PBEsol gives a Sb_S center (site 1 of 2) in SrCa5S6 (C2/m) (1/18 substitution) a net spin magnetisation per cell of 1 μB and a maximum spin magnetic moment on a single atom of 0.399 μB.
LDA predicts that a neutral V_In center in ordered In0.25Al0.75P (P-4m2) (64-atom host supercell) has a net spin magnetisation per cell of 0.950 μB and a maximum spin magnetic moment on a single atom of 0.072 μB.
optB88-vdW gives Nb substituting for Ti in ilmenite NiTiO3 (R-3) (1 in 8) (remark: not the ground state) a net spin magnetisation per cell of 15 μB and a maximum spin magnetic moment on a single atom of 1.474 μB.
optB86b-vdW gives a neutral V_Cl center in Y3O4Cl (Cmcm) (32-atom host supercell) a net spin magnetisation per cell of 1.001 μB and a maximum spin magnetic moment on a single atom of 0.047 μB.
LDA predicts that a neutral V_H center (site 2 of 2) in tetragonal dimagnesium cobalt pentahydride (32-atom host supercell) (remark: doubtful: the moment doesn't fit the electron count, so bands are partly filled on this k-mesh) has a net spin magnetisation per cell of 0.630 μB and a maximum spin magnetic moment on a single atom of 0.154 μB.
LDA+U gives Co substituting for Li (site 1 of 3) in Li7TaO6 (R3) (1 in 14) a net spin magnetisation per cell of 2 μB and a maximum spin magnetic moment on a single atom of 1.880 μB.
r2SCAN gives a neutral V_As center (site 2 of 2) in ordered AlAs0.5Sb0.5 (P3m1) (32-atom host supercell) (remark: doubtful: the moment doesn't fit the electron count, so bands are partly filled on this k-mesh) a net spin magnetisation per cell of 0.778 μB and a maximum spin magnetic moment on a single atom of 0.086 μB.
HSE06 gives rock-salt MnN (Fm-3m) a net spin magnetisation per cell of 63.33 μB and a maximum spin magnetic moment on a single atom of 3.780 μB. Measurements on MnN (theta-MnN, tetragonally distorted NaCl type, I4/mmm) find an ordered moment of 3.3 μB (for Mn, 300 K, neutron powder diffraction).
r²SCAN+rVV10 gives a Hg_Al center in KAg2AlF6 (R-3) (1/4 substitution) a net spin magnetisation per cell of 1 μB and a maximum spin magnetic moment on a single atom of 0.167 μB.
HSE06 predicts that a Cu_Cd center (site 3 of 4) in MgCd4Zn3S8 (Cm) (12.5% Cu-doped) (remark: doubtful) has a net spin magnetisation per cell of 0.000 μB and a maximum spin magnetic moment on a single atom of 0.000 μB.
PBEsol predicts that a neutral Ga_P center in GaAl4P4As (I-4) (40-atom host supercell) has a net spin magnetisation per cell of 2 μB and a maximum spin magnetic moment on a single atom of 0.271 μB.
r2SCAN predicts that a Ti_V center in V2MoCo (Fm-3m) (1/16 substitution) (remark: doubtful) has a net spin magnetisation per cell of 7.039 μB.
r²SCAN+D3(BJ) predicts that a Cl_Se center (site 2 of 3) in InGa3TeSe3 (P3m1) (1/12 substitution) (remark: doubtful: the moment doesn't fit the electron count, so bands are partly filled on this k-mesh) has a net spin magnetisation per cell of 0.556 μB and a maximum spin magnetic moment on a single atom of 0.056 μB.
HISS predicts that a Pd_V center in Ti2VO6 (C222) (1/4 substitution) has a net spin magnetisation per cell of 1 μB and a maximum spin magnetic moment on a single atom of 0.775 μB.
r2SCAN predicts that Fe substituting for P (site 1 of 2) in CdP2 (Pna21) (1 in 16) has a net spin magnetisation per cell of 3 μB and a maximum spin magnetic moment on a single atom of 2.875 μB.
HSE06 predicts that Hf substituting for Mo in VMoO5 (P4/n) (1 in 4) (remark: doubtful: a missing or small moment may come from starting with too little spin, or none) has a net spin magnetisation per cell of 0.000 μB and a maximum spin magnetic moment on a single atom of 0.000 μB.
r2SCAN predicts that a Bi_Si center in Zn2SnSiN4 (Pmn21) (1/4 substitution) has a net spin magnetisation per cell of 0.926 μB and a maximum spin magnetic moment on a single atom of 0.180 μB.
r2SCAN predicts that a Ga_Nb center in InNbO4 (indium orthoniobate) (P2/c) (1/4 substitution) has a net spin magnetisation per cell of 2 μB and a maximum spin magnetic moment on a single atom of 0.765 μB.
PBEsol predicts that C substituting for N (next to 4 Sc and 2 Y) in Y2Sc5AlN8 (C2/m) (1 in 16) (remark: doubtful: the moment doesn't fit the electron count, so bands are partly filled on this k-mesh) has a net spin magnetisation per cell of 0.814 μB and a maximum spin magnetic moment on a single atom of 0.342 μB.
r2SCAN predicts that an Ir_Nb center in BaNb2O6 (barium metaniobate) (Pbam) (1/8 substitution) has a net spin magnetisation per cell of 2 μB and a maximum spin magnetic moment on a single atom of 0.907 μB.
MN12-SX gives a Te_As center in BaPdAsO5 (C2/c) (1/4 substitution) (remark: doubtful) a net spin magnetisation per cell of 0.000 μB and a maximum spin magnetic moment on a single atom of 0.001 μB.
PBEsol+U predicts that a Co_Cu center in CuBC4N4 (copper(I) tetracyanoborate) (P-43m) (1/4 substitution) has a net spin magnetisation per cell of 2 μB and a maximum spin magnetic moment on a single atom of 2.161 μB.
PBEsol predicts that a neutral Ga_As center (site 2 of 2) in Ga3Al3P4As2 (Cm) (36-atom host supercell) (remark: doubtful) has a net spin magnetisation per cell of 0.190 μB and a maximum spin magnetic moment on a single atom of 0.026 μB.
PBEsol gives a Fe_Ni center in La2NiPtO6 (C2/m) (1/4 substitution) (remark: not the ground state) a net spin magnetisation per cell of 10 μB and a maximum spin magnetic moment on a single atom of 3.470 μB.
AM05 predicts that a Ni_Mo center (site 2 of 2) in beta-magnesium molybdate (C2/m) (1/4 substitution) has a net spin magnetisation per cell of 4 μB and a maximum spin magnetic moment on a single atom of 1.130 μB.
PBEsol+U predicts that a neutral H interstitial in Mg3MnN3 (P-3) (42-atom cell) has a net spin magnetisation per cell of 1 μB and a maximum spin magnetic moment on a single atom of 2.597 μB.
PBEsol predicts that K substituting for V in tetragonal LaVO4 (I41/amd) (1 in 6) has a net spin magnetisation per cell of 4 μB and a maximum spin magnetic moment on a single atom of 0.755 μB.
LDA gives Hg substituting for In in InGaP2 (R-3m) (1 in 8) (remark: doubtful: the moment doesn't fit the electron count, so bands are partly filled on this k-mesh) a net spin magnetisation per cell of 0.553 μB and a maximum spin magnetic moment on a single atom of 0.043 μB.
HSE06 predicts that a Mo_Mn center in Ta2MnSe4 (P-1) (1/4 substitution) has a net spin magnetisation per cell of 5.152 μB and a maximum spin magnetic moment on a single atom of 4.353 μB.
r2SCAN predicts that a Ba_K center in beta-KP2SbSe6 (1/4 substitution) has a net spin magnetisation per cell of 1 μB and a maximum spin magnetic moment on a single atom of 0.326 μB.
r²SCAN+D3(BJ)-ATM predicts that Sc substituting for Ba (10-fold site) in Ba3SiO5 (I4/mcm) (1 in 12) has a net spin magnetisation per cell of 1 μB and a maximum spin magnetic moment on a single atom of 0.074 μB.
r²SCAN+D3(BJ) gives an As_Po center (6-fold site) in RaPo3 (P4/mbm) (1/24 substitution) (remark: doubtful: the moment doesn't fit the electron count, so bands are partly filled on this k-mesh) a net spin magnetisation per cell of 0.763 μB and a maximum spin magnetic moment on a single atom of 0.241 μB.